Calculated properties

Ir6WTa (space group P-6m2) by BEEF-vdW => near-Fermi-level density of states (DOS, window half-width ≈ 0.2 eV) 0.509 states/eV per atom
3R-MoSe2, uniaxial strain ∥ [0001]: -1% by DFT-LDA => mh* (harmonic average over directions) 0.976 m0; vs measured: MoSe2 (phase not stated): hole mass 0.75 m_e (monolayer, spin-resolved, heavier of two spin-split valence bands)
Ag2LiSbSe4 (space group I-4) by SOGGA => average volume per atom 25.5 Å³/atom
Ga2MnBa2O6 (space group R-3m), pressurized to 5 GPa by r2SCAN meta-GGA => average volume per atom 14.0 Å³/atom
PdCu2Te6 (space group P-31m), +1% biaxial strain in the (0001) plane by r2SCAN meta-GGA => εzz (z normal to the (0001) plane) -0.953 %
CaB2S4 (space group I4/m) by PET-MAD-S 1.6 (machine-learned potential) => average volume per atom 18.8 Å³/atom
Ti4Te5S3 (space group Cm) by rVV10 => calculated energy band gap 0.00 eV
body-centered cubic V by r2SCAN meta-GGA => average volume per atom 13.3 Å³/atom; vs measured: volume 13.88 Å³/atom (diffraction)
MnCdSi (space group P4/nmm) by r2SCAN+rVV10 => near-Fermi-level density of states (DOS, window half-width ≈ 0.4 eV) 0.474 states/eV per atom, maximum atom-resolved spin moment 2.500 μ_B
MgTlSbBr6 (space group P-31c) by HSE06 hybrid DFT => mass density 4.247 g/cm^3, average distance from each atom to its closest neighbor 2.778 Å, a-axis length 7.102 Å, length of lattice vector c 14.86 Å
Ga2In3PSb4 (space group Imm2) by PET-MAD-S 1.6 (machine-learned potential) => θD^el 227.9 K
HfGe3O8 (space group P-1), P-1 order with 41% unlike pairs by mBJ => calculated energy band gap 4.45 eV
Mn3Si (space group Pm-3n), pressurized to 8 GPa by HISS => near-Fermi-level density of states (DOS, window half-width ≈ 0.2 eV) 0.325 states/eV per atom, spin polarization near EF -8.65 %, maximum atom-resolved spin moment 4.072 μ_B; vs measured: Mn3Si (Fm-3m) at ambient pressure: ordered moment 0.19 μB (single crystal, for Mn, single-crystal neutron diffraction)
Dy2Si2O7 (space group C2/m) by DFT (PBEsol) => ⟨dNN⟩ (Dy site, 6-fold coordination) 2.266 Å
SnGe5Te6 (space group P2/m) by PET-OMat-S (machine-learned potential) => formation energy per atom -0.11 eV/atom
In2Ga5P7 (space group R3m) by DFT (PBEsol) => formation energy per atom -0.32 eV/atom
Sn3MgN4 (space group I4/mmm) by MACE-MPA-0 (machine-learned potential) => average volume per atom 13.2 Å³/atom
VTaHf2S8 (space group P3m1), with the lattice vectors of Hf2TaZrS8 by r2SCAN+rVV10 (remark: doubtful) => net spin moment 0.05 μ_B/atom
In2AlN3 (space group Cmc21) by PET-OMAD-S (machine-learned potential) => formation energy per atom -0.50 eV/atom
L10 FeNi, applied [100]–[001] shear of +3.38% by rev-vdW-DF2+SOC => net spin moment 1.55 μ_B/atom; vs measured: unstrained Fe0.5Ni0.5 (alloy, Fm-3m): saturation moment per atom 1.69 μB (experimental value quoted from Swartzendruber et al.)
BiIn (space group P-6m2), uniaxial strain ∥ [0001]: +1% by WC => average vF 9.364 10⁵ m/s
ZnMgSe2 (space group P-6m2), uniaxial strain ∥ [0001]: +3% by PET-MAD-S 1.6+D3(BJ) (machine-learned potential) (remark: without LO-TO splitting) => maximum zone-center phonon frequency (no LO-TO splitting) 333 cm-1
CrB-type ScSi (space group Cmcm), at 4 GPa by SCAN => near-Fermi-level density of states (DOS, window half-width ≈ 0.2 eV) 0.473 states/eV per atom, average vF 4.700 10⁵ m/s
C6H2B2Cl2Te4 (space group P-1), pressurized to 2 GPa by rVV10 (remark: doubtful) => mh* (harmonic average over directions) 0.964 m0